- Sn3Ge2Pb (P3m1): PBE mass density 5.852 g cm⁻³, average distance from each atom to its closest neighbor 2.760 Å, unit-cell edge length a 4.538 Å, lattice parameter c 11.28 Å, ⟨dNN⟩ (Pb site, 4-fold coordination) 2.868 Å
- LaAl2N3 (P-3m1): PBEsol mass density 5.869 g cm⁻³, average distance from each atom to its closest neighbor 2.168 Å, unit-cell edge length a 3.125 Å, lattice parameter c 7.861 Å, ⟨dNN⟩ (Al site, 6-fold coordination) 2.120 Å
- CuAl2-type AuPb2: PBEsol mass density 13.32 g cm⁻³, average distance from each atom to its closest neighbor 3.008 Å, unit-cell edge length a 7.354 Å, ⟨dNN⟩ (Au site, 10-fold coordination) 3.046 Å [observed: a = 7.325, c = 5.655 Å (CuAl2 type)]
- AuGa2 (Fm-3m): PBEsol mass density 9.930 g cm⁻³, average distance from each atom to its closest neighbor 2.634 Å, unit-cell edge length a 6.082 Å, ⟨dNN⟩ (Ga site, 4-fold coordination) 2.634 Å [observed: a = 6.06 Å (C1 (fluorite or antifluorite type))]
- α-quartz GeO2 (#154): PBE mass density 4.047 g cm⁻³, average distance from each atom to its closest neighbor 1.765 Å, unit-cell edge length a 5.080 Å, lattice parameter c 5.762 Å, ⟨dNN⟩ (Ge site, 4-fold coordination) 1.768 Å [observed: density 4.228 g/cm³ (α-quartz type, 298 K), a = 4.987, c = 5.652 Å (α-quartz type, 299 K)]
- MnFeRh2 intermetallic (#123): PBEsol mass density 10.09 g cm⁻³, average distance from each atom to its closest neighbor 2.564 Å, unit-cell edge length a 3.005 Å, lattice parameter c 5.773 Å, ⟨dNN⟩ (Rh site, 12-fold coordination) 2.694 Å
- Pb2AlTaO6 (P4/mmm): PBE mass density 9.492 g cm⁻³, average distance from each atom to its closest neighbor 2.107 Å, unit-cell edge length a 3.986 Å, lattice parameter c 7.907 Å, ⟨dNN⟩ (Pb site, 12-fold coordination) 2.819 Å
- Y2Sc3Al2N7 (yttrium scandium aluminum nitride) (#44): PBE mass density 4.708 g cm⁻³, average distance from each atom to its closest neighbor 2.181 Å, unit-cell edge length a 3.167 Å, unit cell dimension b 4.656 Å, lattice parameter c 22.23 Å, ⟨dNN⟩ (Al site, 6-fold coordination) 2.197 Å
- CuCd intermetallic (#221): PBEsol mass density 9.569 g cm⁻³, average distance from each atom to its closest neighbor 2.707 Å, unit-cell edge length a 3.126 Å, ⟨dNN⟩ (Cd site, 8-fold coordination) 2.707 Å
- zinc-blende InP (#216): PBE mass density 4.577 g cm⁻³, average distance from each atom to its closest neighbor 2.580 Å, unit-cell edge length a 5.959 Å, ⟨dNN⟩ (In site, 4-fold coordination) 2.580 Å [observed: density 4810 kg/m³ (zincblende, 298 K), a = 5.869 Å (zincblende, table headed low temperature)]
- MgSiO3 perovskite: PBEsol mass density 4.072 g cm⁻³, average distance from each atom to its closest neighbor 1.839 Å, unit-cell edge length a 4.944 Å, unit cell dimension b 6.917 Å, lattice parameter c 4.789 Å, ⟨dNN⟩ (Si site, 6-fold coordination) 1.800 Å [observed: density 4.108 g/cm³ (orthorhombic perovskite), a = 4.929, b = 6.9, c = 4.779 Å (diffraction, on the paper's own axes)]
- Ba2HfO4 (I4/mmm): PBE mass density 7.245 g cm⁻³, average distance from each atom to its closest neighbor 2.258 Å, unit-cell edge length a 4.189 Å, lattice parameter c 13.51 Å, average distance from the O site to its first coordination shell 2.101 Å
- Pb2HfTiO6 (lead hafnium titanium oxide) (#160): PBEsol mass density 9.298 g cm⁻³, average distance from each atom to its closest neighbor 2.060 Å, unit-cell edge length a 5.687 Å, lattice parameter c 14.09 Å, d_min(Pb–any atom) 2.464 Å
- ZnHgSTe (#156): PBE mass density 6.268 g cm⁻³, average distance from each atom to its closest neighbor 2.499 Å, unit-cell edge length a 4.308 Å, lattice parameter c 7.015 Å, ⟨dNN⟩ (Zn site, 4-fold coordination) 2.582 Å
- K3Bi2 intermetallic (#15): PBEsol mass density 4.465 g cm⁻³, average distance from each atom to its closest neighbor 3.341 Å, unit-cell edge length a 9.237 Å, unit cell dimension b 9.669 Å, lattice parameter c 9.211 Å, β (conventional cell) 104.5 degrees
- InB5N6 (#187): PBE+D3(BJ) mass density 3.062 g cm⁻³, average distance from each atom to its closest neighbor 1.634 Å, unit-cell edge length a 2.829 Å, lattice parameter c 19.78 Å, ⟨dNN⟩ (In site, 3-fold coordination) 1.634 Å
- Ge (#139): PBEsol mass density 6.534 g cm⁻³, average distance from each atom to its closest neighbor 2.905 Å, unit-cell edge length a 3.565 Å, lattice parameter c 2.905 Å, ⟨dNN⟩ (Ge site, 14-fold coordination) 3.096 Å [observed: Ge (diamond, Fd-3m): density 5.35 g/cm³ (293 K)]
- PdAl2Sn2 intermetallic (#164): LDA mass density 6.454 g cm⁻³, average distance from each atom to its closest neighbor 2.694 Å, unit-cell edge length a 4.191 Å, lattice parameter c 6.730 Å, ⟨dNN⟩ (Sn site, 7-fold coordination) 3.023 Å
- chalcopyrite MgSnAs2: PBEsol mass density 4.411 g cm⁻³, average distance from each atom to its closest neighbor 2.616 Å, unit-cell edge length a 6.087 Å, lattice parameter c 11.90 Å, ⟨dNN⟩ (Sn site, 4-fold coordination) 2.617 Å
- TaNb3N4 (tantalum niobium nitride) (#25): r2SCAN mass density 9.865 g cm⁻³, average distance from each atom to its closest neighbor 2.223 Å
- AuBS2 (#156): r2SCAN mass density 6.961 g cm⁻³, average distance from each atom to its closest neighbor 1.976 Å, unit-cell edge length a 3.370 Å, lattice parameter c 6.596 Å, average distance from the S site to its first coordination shell 2.026 Å
- V4CN3 (#221), ε_[001] = -2.4%, uniaxial: r2SCAN mass density 6.238 g cm⁻³, average distance from each atom to its closest neighbor 2.008 Å, shortest V nearest-neighbour distance 2.008 Å, maximum distance from V to its first-shell neighbors 2.067 Å, mean transverse strain ε_trans 0.442 %
- BaCaF4 (barium calcium fluoride) (#123): PBE mass density 4.121 g cm⁻³, average distance from each atom to its closest neighbor 2.495 Å, unit-cell edge length a 4.126 Å, lattice parameter c 5.997 Å, ⟨dNN⟩ (Ca site, 8-fold coordination) 2.466 Å
- Mo2Se3Te (#156): PBE+D3(BJ) mass density 7.417 g cm⁻³, average distance from each atom to its closest neighbor 2.562 Å, unit-cell edge length a 3.331 Å, lattice parameter c 25.92 Å, ⟨dNN⟩ (Mo site, 6-fold coordination) 2.577 Å
- Ga2PSb (#115): PBE mass density 4.828 g cm⁻³, average distance from each atom to its closest neighbor 2.516 Å, unit-cell edge length a 4.147 Å, lattice parameter c 11.69 Å, ⟨dNN⟩ (Sb site, 4-fold coordination) 2.630 Å
- RuCoPtSi6 (Imm2): PBEsol mass density 6.796 g cm⁻³, average distance from each atom to its closest neighbor 2.328 Å, unit-cell edge length a 3.834 Å, unit cell dimension b 6.150 Å, lattice parameter c 10.85 Å, ⟨dNN⟩ (Pt site, 8-fold coordination) 2.531 Å
- BaCaTi2O6 (barium calcium titanium oxide) (#225): PBE mass density 4.918 g cm⁻³, average distance from each atom to its closest neighbor 2.147 Å, unit-cell edge length a 7.929 Å, ⟨dNN⟩ (Ca site, 12-fold coordination) 2.803 Å
- FeZn (Pm-3m): PBEsol mass density 8.440 g cm⁻³, average distance from each atom to its closest neighbor 2.493 Å, unit-cell edge length a 2.879 Å, ⟨dNN⟩ (Fe site, 8-fold coordination) 2.493 Å
- GeSi3C4 (#156): PBE mass density 3.899 g cm⁻³, average distance from each atom to its closest neighbor 1.904 Å, unit-cell edge length a 3.134 Å, lattice parameter c 10.26 Å, ⟨dNN⟩ (Ge site, 4-fold coordination) 1.960 Å
- VSe2 (vanadium selenide) (#166): PBE+D3(BJ) mass density 6.018 g cm⁻³, average distance from each atom to its closest neighbor 2.470 Å, unit-cell edge length a 3.281 Å, lattice parameter c 18.55 Å, ⟨dNN⟩ (V site, 6-fold coordination) 2.470 Å
- PbTaGe2 (lead tantalum germanide) (#25): PBEsol mass density 8.818 g cm⁻³, average distance from each atom to its closest neighbor 2.639 Å, unit-cell edge length a 2.928 Å, unit cell dimension b 4.586 Å, lattice parameter c 7.481 Å, ⟨dNN⟩ (Ta site, 4-fold coordination) 2.739 Å
- HgSn4S5 (mercury tin sulfide) (#139): PBEsol mass density 6.050 g cm⁻³, average distance from each atom to its closest neighbor 2.795 Å, unit-cell edge length a 3.992 Å, lattice parameter c 28.80 Å, ⟨dNN⟩ (Hg site, 6-fold coordination) 2.868 Å